First-principles data

optB88-vdW run on LaAgZn2 [Fm-3m] finished: computed energy gap = 0.00 eV
HSE12 run on CaCu2As2 [P-3m1] finished: computed energy gap = 0.00 eV
PBEsol+SOC run on Ba2TiMnO6 [Fm-3m] (remark: not the ground state) finished: computed energy gap = 0.89 eV
PBE0 run on half-Heusler TiCoSb [F-43m], ε_biax = +2.4% in the (001) plane finished: computed energy gap = 2.00 eV
PBEsol run on K2HgSiSe4 [I-42m], uniaxial ε_[001] = +2.4%, ε⊥ = 0 finished: computed energy gap = 1.69 eV
r2SCAN+D3(BJ) run on Mo3S3Se2Te [P3m1], -0.8% uniaxial strain along [1-100] finished: computed energy gap = 0.00 eV
HSEsol run on Mg4ZnCd3Al4 [P-43m] finished: computed energy gap = 0.00 eV
HSE06 run on PbCu2O2 [I41/amd] finished: computed energy gap = 1.67 eV; vs expt.: PbCu2O2 (C2/c): band gap 1.7 eV (powder, optical measurement)